| compound | space group | case | measured | functional | remark | result |
|---|---|---|---|---|---|---|
| CdSnBr6 | No. 148 | - | - | HSE06 | - | elastic Debye temperature 160.1 K |
| La3YLu2Se3S3 | No. 8 | - | - | r²SCAN | - | density 6.840 g/cm³; mean distance to the nearest neighbour 2.780 Å; lattice constant a 6.965 Å; lattice constant b 12.06 Å; lattice constant c 7.254 Å; β of the conventional cell 108.7 ° |
| NaScRuH6 | F-43m | - | - | r²SCAN | - | computed band gap 2.9 eV |
| δ-Pd2Al3 | - | 3 GPa | - | r2SCAN+SOC | - | density of states within about 0.2 eV of the Fermi level 0.212 states/eV per atom |
| CaMgSn | P4/nmm | - | - | r²SCAN | - | formation energy -0.6 eV per atom |
| NaInSnF6 | P312 | - | - | HISS | - | computed band gap 5.0 eV |
| PtZr2S3Se3 | P3m1 | - | - | rVV10 | - | formation energy -1.1 eV per atom |
| Nb6Cr | No. 12 | ε_[100] = +1%, uniaxial | - | SevenNet-l3i5 (machine-learned potential) | - | volume 18 Å³ per atom |
| HfCo2ZnGe2 | No. 164 | - | - | LDA | - | formation energy -0.4 eV per atom |
| CsCdClBr2 | No. 11 | - | - | r²SCAN | - | lowest optical phonon at the zone centre (negative if imaginary) 34.96 cm⁻¹; mean electronic relative permittivity 3.049; long-wavelength refractive index (mean over directions) 1.746 |
| scandium monotelluride | No. 129 | - | ScTe (P63/mmc): volume = 24.71 Å³/atom (293 K, diffraction) | HSE06 | - | volume 25 Å³ per atom |
| Y2Sc3N5 | No. 12 | - | - | HSE06 | - | computed smallest direct gap 1.700 eV |
| AlBAsSb | No. 160 | 2 GPa | - | SevenNet-0 (machine-learned potential) | - | volume 19 Å³ per atom |
| ordered ZrAl0.5In0.5 | No. 47 | - | - | PBEsol | - | formation energy -0.4 eV per atom |
| Ta2CSi | No. 31 | - | - | PBEsol | - | lowest optical phonon at the zone centre (negative if imaginary) 97.46 cm⁻¹; electron-phonon coupling constant λ 0.395; electrons' mean free path at 300 K 5.923 nm |
| fluorite-type lutetium dihydride | No. 225 | +1.5% [001]/[110] shear strain | unstrained LuH2 (Fm-3m): highest zone-centre phonon = 1200 cm⁻¹ (powder, Raman spectroscopy) | PBEsol | without LO-TO splitting | highest zone-center phonon frequency 1205 cm⁻¹ |
| SnHgS2 | P3m1 | - | - | PBEsol | - | formation energy -0.3 eV per atom |
| AgGaSe2O8 | No. 12 | - | - | PET-MAD-S 1.6 (machine-learned potential) | - | shear modulus (Hill average) 28.25 GPa; Young's modulus (Hill average) 71.65 GPa; Poisson's ratio (Hill average) 0.268; longitudinal speed of sound in a polycrystal 4.308 km/s; transverse speed of sound in a polycrystal 2.424 km/s; elastic Debye temperature 338.5 K |
| V3Mo3Al2C4 | No. 164 | - | - | HSE06 | - | density of states within about 0.4 eV of the Fermi level 0.494 states/eV per atom |
| BaZnAsF | No. 129 | - | - | PBEsol | without LO-TO splitting | highest zone-center phonon frequency 272 cm⁻¹ |
| CsCo2P2 | I4/mmm | - | - | PBEsol+DMFT | - | largest lasting moment of a d shell in the paramagnet 0.107 μB; largest instantaneous moment of a d shell 1.391 μB; mass enhancement of the quasiparticles 1.217 |
| Mg2Y | No. 227 | - | - | PBEsol | without LO-TO splitting | highest zone-center phonon frequency 341 cm⁻¹ |
| ordered PtSe1.5Te0.5 | No. 156 | ε_[1-100] = +2%, uniaxial | - | HISS | - | density of states within about 0.2 eV of the Fermi level 0.142 states/eV per atom |
| KTaSe2 | No. 187 | - | - | PBEsol | without LO-TO splitting | highest zone-center phonon frequency 268 cm⁻¹ |